Simulation summary

| formula | space group | system | theory | result | experimental value |
|---|---|---|---|---|---|
| Th₂AlH₄ | I4/mcm | - | DFT (PBEsol) | atomic volume 13.1 Å3/atom | - |
| wurtzite CdSe | P6₃mc | - | PBE+D3 | lowest zone-center optical phonon frequency (negative if imaginary) 25.37 cm-1 | - |
| ordered Ge₀.₇₅Si₀.₂₅ | P-6m2 | - | PET-OMat-S (machine-learned potential) | formation energy per atom 0.02 eV per atom | - |
| Bi | Im-3m | under 0.5 GPa pressure | DFT (PBE) | a-axis lattice constant 3.967 Å; mass density 11.12 g cm⁻³; average nearest-neighbor distance 3.436 Å; ⟨d⟩ from the Bi site to its 8 NNs 3.436 Å | Bi (R-3m) at ambient pressure: density 9747 kg/m³ |
| alpha-BeCl₂ | Ibam | under uniaxial strain of +1.5% in the [001] direction | rev-vdW-DF2 | electron effective mass 0.51 mₑ | - |
| cubic Cs₂AgSbBr₆ | - | - | DFT (PBEsol) | formation energy per atom -1.23 eV per atom | - |
| rock-salt CsF | - | - | DFT (PBEsol) | electron effective mass 0.40 mₑ | - |
| orthorhombic GeS | - | biaxially strained by -1.5% in the (100) plane, cell otherwise fixed | DFT-LDA | orientationally averaged effective hole mass (harmonic average) 0.423 mₑ | unstrained GeS (orthorhombic layered, Pnma): hole mass 2.44 m_e (along c, 77 K, ARPES) |